CdS (cadmium sulfide) (space group P63mc, No. 186), on the lattice of CdSe
functional: PBE+D4
theoretical energy gap: 0.87 eV
experimental value: unstrained CdS (P63mc): band gap = 2.42 eV

CaCd4La (space group F-43m, No. 216)
functional: AM05
density of states within about 0.2 eV of the Fermi energy: 0.493 states/eV per atom

Zr2CSn MAX phase, +1.5% biaxial strain in the (0001) plane
functional: SevenNet-0 (machine-learned potential)
cell volume per atom: 18.5 Å^3/atom

ordered Sc0.5Al0.5N (space group P4/mmm, No. 123), -1.5% biaxial strain in the (100) plane
functional: PET-MAD-S 1.6+D3(BJ) (machine-learned potential)
cell volume per atom: 9.6 Å^3/atom